{"formula": "CuAu-ordered Ga₂PAs", "sg": "No. 115", "xc": "PBEsol", "remark": "doubtful", "static permittivity": 14.3}
{"formula": "HfZrSe₄", "case": "sheet, uniaxial strain ε_xx = +1%, x ∥ shortest lattice vector", "xc": "LDA", "energy relative to the unstrained cell [meV/atom]": 0.765, "uniaxial stress, positive in tension [N/m]": 0.702}
{"formula": "tetragonal YGaN₂", "sg": "No. 123", "xc": "r2SCAN", "energy of formation [eV per atom]": -0.79}
{"formula": "beta-trisilicon tetranitride", "case": "+0.75% biaxial strain parallel to (112̄0)", "xc": "MACE-MPA-0 (machine-learned potential)", "energy relative to the unstrained cell [meV/atom]": 1.729, "mean in-plane stress, positive in tension [GPa]": 3.452}
{"formula": "AuCuFe2As2", "sg": "P-4m2", "xc": "RPBE", "net moment [μB per atom]": 0.81}
{"formula": "HfTiB2", "sg": "P21/m", "xc": "LDA", "volume [Å³ per atom]": 11.3}
{"formula": "orthorhombic LiAlHf₂O₆", "sg": "No. 25", "xc": "SevenNet-l3i5 (machine-learned potential)", "lowest optical phonon at the zone centre (negative if imaginary) [cm⁻¹]": -277.1}
{"formula": "Zr3TiSe8", "sg": "Amm2", "xc": "PBE", "lowest optical phonon at the zone centre (negative if imaginary) [cm⁻¹]": -60.75}
{"formula": "monoclinic Li₂FeO₃", "sg": "No. 12", "case": "-1% biaxial strain parallel to (001)", "xc": "vdW-DF", "net moment [μB per atom]": 0.33}
{"formula": "orthorhombic Pb₂WO₅", "sg": "No. 62", "xc": "HSE06@PBE", "theoretical band gap [eV]": 3.04, "experimental value": "Pb2WO5 (C2/m): optical gap 3.9 eV (at an unstated temperature, by ultraviolet and visible reflectance, on a powder)"}
{"formula": "monoclinic GeSi₄", "sg": "No. 8", "case": "+1% biaxial strain parallel to (100)", "xc": "PET-OMat-S (machine-learned potential)", "volume [Å³ per atom]": 21.3}
{"formula": "Ba2N", "sg": "R-3m", "case": "at 1 GPa", "xc": "PBE", "density of states within about 0.2 eV of the Fermi level [states/eV per atom]": 0.640, "mean Fermi velocity [10⁵ m/s]": 2.768, "Drude plasma energy (mean over directions) [eV]": 2.153, "Drude plasma energy (in the basal plane) [eV]": 2.536, "Drude plasma energy (along c) [eV]": 1.024, "resistivity times mean free path, ρλ (mean over directions) [10⁻¹⁶ Ω m²]": 31.36}
{"formula": "platinum(IV) selenide", "case": "sheet, in the HfSe₂ lattice", "xc": "r2SCAN", "hole mass (harmonic mean over directions) [m_e]": 0.802}
{"formula": "AgAu2Sn", "sg": "Pmm2", "case": "+3.6% uniaxial strain along [010]", "xc": "r2SCAN", "remark": "doubtful", "lattice constant c [Å]": 5.227}
{"formula": "trigonal Sc₂Ge₂Te₅", "sg": "No. 164", "case": "+1% biaxial strain parallel to (0001)", "xc": "rev-vdW-DF2", "hole mass (harmonic mean over directions) [m_e]": 0.745, "energy relative to the unstrained cell [meV/atom]": 1.375, "mean in-plane stress, positive in tension [GPa]": 0.799}
{"formula": "monoclinic titanium orthosilicate", "sg": "No. 5", "xc": "PBEsol", "lattice constant a [Å]": 5.598, "lattice constant b [Å]": 9.696, "lattice constant c [Å]": 9.091, "density [g/cm³]": 1.884, "mean distance to the nearest neighbour [Å]": 1.666, "β of the conventional cell [°]": 90.01}
{"formula": "tetragonal AgIn", "sg": "No. 123", "case": "+0.5% biaxial strain parallel to (100)", "xc": "PBEsol", "lattice constant c [Å]": 4.206, "density [g/cm³]": 9.329, "mean distance to the nearest neighbour [Å]": 3.022, "shortest distance from Ag to its first shell of neighbours [Å]": 3.022, "longest distance from Ag to its first shell of neighbours [Å]": 3.092, "strain normal to the (100) plane [%]": -0.923}
{"formula": "iron dibromide", "case": "sheet, strained +1% along both in-plane axes", "xc": "r2SCAN", "work function [eV]": 5.33}
{"formula": "LiTaO3", "sg": "Cmcm", "case": "-3% biaxial strain in the (100) plane", "xc": "PET-OMAD-S (machine-learned potential)", "volume [Å³ per atom]": 13.4, "experimental value": "unstrained LiTaO3 (R3c): volume 10.56 Å³/atom (diffraction)"}
{"formula": "MoSSe", "case": "sheet", "xc": "HSEsol", "theoretical band gap [eV]": 2.26}
{"formula": "orthorhombic HfTi₄N₅", "sg": "No. 71", "case": "at a pressure of 4 GPa", "xc": "SevenNet-l3i5 (machine-learned potential)", "volume [Å³ per atom]": 9.9}
{"formula": "rhombohedral yttrium monoaluminate", "sg": "No. 167", "xc": "PBEsol", "energy of formation [eV per atom]": -3.45, "experimental value": "YAlO3 (perovskite, Pnma): formation enthalpy -1813.4 kJ/mol (298 K)"}
{"formula": "trigonal Hf₂ZrTiSe₈", "sg": "No. 164", "case": "+1.2% biaxial strain parallel to (0001)", "xc": "rev-vdW-DF2", "energy relative to the unstrained cell [meV/atom]": 2.503, "mean in-plane stress, positive in tension [GPa]": 1.466}
{"formula": "monoclinic YSc₂GaN₄", "sg": "No. 8", "xc": "PET-OMat-S+D3(BJ) (machine-learned potential)", "shear modulus (Hill average) [GPa]": 101.0, "Young's modulus (Hill average) [GPa]": 254.3}
{"formula": "rhombohedral BaZrS₂", "sg": "No. 166", "xc": "SevenNet-l3i5 (machine-learned potential)", "volume [Å³ per atom]": 23.6}
{"formula": "rhombohedral Hf₂Zr₂C₃N", "sg": "No. 166", "case": "-0.8% biaxial strain parallel to (101̄0)", "xc": "PET-OMat-S (machine-learned potential)", "volume [Å³ per atom]": 12.4}
{"formula": "tetragonal MnFe", "sg": "No. 123", "xc": "WC", "remark": "doubtful", "density of states within about 0.2 eV of the Fermi level [states/eV per atom]": 1.453, "mean Fermi velocity [10⁵ m/s]": 3.321}
{"formula": "tetragonal bismuth oxyselenide", "sg": "No. 139", "case": "uniaxial [001] strain of -1.5%", "xc": "HSE06@PBE", "theoretical band gap [eV]": 1.15}
{"formula": "orthorhombic Ti₂CN", "sg": "No. 25", "case": "-1.2% biaxial strain parallel to (100)", "xc": "PBE", "longest distance from N to its first shell of neighbours [Å]": 2.174, "strain normal to the (100) plane [%]": 0.377}
{"formula": "trigonal carbon dioxide", "sg": "No. 154", "case": "at a pressure of 10 GPa", "xc": "PBE", "remark": "doubtful", "hole mass (harmonic mean over directions) [m_e]": 1.759}
{"formula": "monoclinic HfSiC₂", "sg": "No. 8", "case": "-3% biaxial strain parallel to (001)", "xc": "PET-MAD-S 1.6 (machine-learned potential)", "energy relative to the unstrained cell [meV/atom]": 31.40, "mean in-plane stress, positive in tension [GPa]": -14.65}
{"formula": "rhombohedral Lu₄Ti₃O₁₂", "sg": "No. 148", "case": "-2% biaxial strain parallel to (0001)", "xc": "SevenNet-0+D3(BJ) (machine-learned potential)", "volume [Å³ per atom]": 10.8}